First-principles data

Formula; Space group; Case; Theory; Result; observed
orthorhombic AlGa2InSb4; No. 25; -2.4% (001) biaxial strain; r2SCAN; volume 30 Å³/atom; -
fcc Tl; -; -; rev-vdW-DF2; volume 30 Å³/atom; Tl (P63/mmc): volume = 28.04 Å³/atom (5 K, diffraction)
monoclinic As2CrKS7; No. 5; +2.4% (001) biaxial strain; SevenNet-0 (machine-learned potential); "energy relative to the unstrained structure 4.041 meV atom⁻¹; mean in-plane normal stress in the tension-positive convention 0.975 GPa"; -
tetragonal AlIn2N4Sc; No. 99; +0.8% [110] uniaxial strain; PBE; average lateral strain -0.244 %; -